| Compound | Symmetry | System | Functional | Remark | Result | observed |
|---|---|---|---|---|---|---|
| tetragonal intermetallic MnFe3Al4 | P4/mmm | substitutional chromium impurity at the iron site (Cr_{Fe}) (site 2 of 2), 1 in 12 | DFT-r2SCAN | doubtful: the cells may be in different spin or electronic states, so their differences needn't come from the stated change | DOS within ~0.4 eV of EF 0.518 states/eV per atom; electron spin polarization in an energy window around EF -34.08 %; total spin moment ms of the cell 23.8 μB; largest local spin magnetic moment μ_spin 3.236 μB | - |
| tetragonal SrRu2BGe2 | P4/mmm | neutral vacant strontium site (Va_{Sr}), 24-atom cell | TASK | - | DOS within ~0.4 eV of EF 0.184 states/eV per atom | - |
| tetragonal calcium rhodium nickel germanide Ca2RhNiGe2 | P-4m2 | - | TASK | - | DOS within ~0.4 eV of EF 0.705 states/eV per atom | - |
| monoclinic intermetallic Ca2Ir2GaAl | C2/c | - | optPBE-vdW | - | DOS within ~0.4 eV of EF 0.410 states/eV per atom | - |
| triclinic Pt4SSe6Te | P1 | - | HSE12 | - | DOS within ~0.4 eV of EF 0.103 states/eV per atom | - |
| tetragonal intermetallic FeCo3Al2 | P4/mmm | neutral antisite aluminum on the iron sublattice (Al_{Fe}), 24-atom cell | DFT-r2SCAN | - | DOS within ~0.4 eV of EF 0.310 states/eV per atom; electron spin polarization in an energy window around EF 16.31 %; total spin moment ms of the cell 16.12 μB; largest local spin magnetic moment μ_spin 3.060 μB | - |
| cubic intermetallic Ta6PtSn | Pm-3 | neutral antisite platinum on the tin sublattice (Pt_{Sn}), 32-atom cell | MS1 | - | DOS within ~0.4 eV of EF 0.972 states/eV per atom | - |
| orthorhombic molybdenum cobalt germanide MoCoGe4 | Pmc21 | - | HSEsol | - | DOS within ~0.4 eV of EF 0.271 states/eV per atom | - |
| cubic calcium indium oxide Ca6InO8 | Fm-3m | neutral antisite indium on the calcium sublattice (In_{Ca}), 30-atom cell | MS-B86bl | - | DOS within ~0.4 eV of EF 0.394 states/eV per atom | - |
| La7RuPt4 | Cm | neutral Pt-on-La antisite (site 6 of 7), 36-atom cell | DFT-r2SCAN | - | DOS within ~0.4 eV of EF 0.671 states/eV per atom | - |
| Sr3Pd6Sn3As2P | Fmm2 | - | DFT-r2SCAN | - | DOS within ~0.4 eV of EF 0.432 states/eV per atom; alloy formation enthalpy from the I4mm parent compounds SrPd2SnP and SrPd2SnAs -3.518 meV per atom | - |
| orthorhombic intermetallic YAg2Al2 | Fmmm | - | DFT-HSE06 | - | DOS within ~0.4 eV of EF 0.403 states/eV per atom | - |
| orthorhombic gold copper zirconium telluride Au2CuZrTe4 | Fmm2 | - | DFT-PBEsol | - | DOS within ~0.4 eV of EF 0.580 states/eV per atom | - |
| tetragonal intermetallic NbMo8 | I4/mmm | - | r2SCAN+rVV10 | - | DOS within ~0.4 eV of EF 0.562 states/eV per atom | - |
| D022 VAl3 | - | substitutional cobalt impurity at the vanadium site (Co_{V}), 1 in 9 | DFT-PBEsol | - | DOS within ~0.4 eV of EF 0.350 states/eV per atom | - |
| cubic intermetallic La2CrGa6 | Fm-3m | neutral interstitial chromium (Cr_{i}), 36-atom cell | N12 | not the ground state | DOS within ~0.4 eV of EF 0.550 states/eV per atom; electron spin polarization in an energy window around EF 11.31 %; largest local spin magnetic moment μ_spin 1.559 μB | - |
| rhombohedral intermetallic Ir2PdSn4 | R-3m | - | r2SCAN+rVV10 | - | DOS within ~0.4 eV of EF 0.394 states/eV per atom | - |
| cubic ordered V3Sn0.5Ge0.5 | Pm-3 | neutral vacant tin site (Va_{Sn}), 32-atom cell | r2SCAN+rVV10 | - | DOS within ~0.4 eV of EF 1.278 states/eV per atom | - |
| CaTi2IrO8 | Cmmm | - | DFT-HSE06 | - | DOS within ~0.4 eV of EF 0.209 states/eV per atom | - |
| monoclinic Sc4Rh8Zn2InGe | C2/m | - | DFT-r2SCAN | - | DOS within ~0.4 eV of EF 0.244 states/eV per atom; alloy formation enthalpy from the R-3m parent compounds Sc2Rh4ZnIn and Sc2Rh4ZnGe -2.950 meV per atom | - |
| rhombohedral Al8C3N4 | R-3m | - | r2SCAN+SOC | - | DOS within ~0.4 eV of EF 0.080 states/eV per atom | - |
| tetragonal intermetallic Co3Ni | I4/mmm | substitutional gallium impurity at the cobalt site (Ga_{Co}) (site 2 of 2), 1 in 24 | r2SCAN+rVV10 | - | DOS within ~0.4 eV of EF 0.808 states/eV per atom; electron spin polarization in an energy window around EF -65.93 %; total spin moment ms of the cell 47.11 μB; largest local spin magnetic moment μ_spin 1.991 μB | - |
| orthorhombic intermetallic Hf2Ti2Al3 | Cmmm | neutral antisite aluminum on the hafnium sublattice (Al_{Hf}), 28-atom cell | DFT (LDA) | - | DOS within ~0.4 eV of EF 0.671 states/eV per atom | - |
| hcp Co | - | - | DFT-PBEsol | - | DOS within ~0.4 eV of EF 1.006 states/eV per atom; electron spin polarization in an energy window around EF -42.12 %; largest local spin magnetic moment μ_spin 1.613 μB | ordered moment 1.71 μB (powder, for Co) |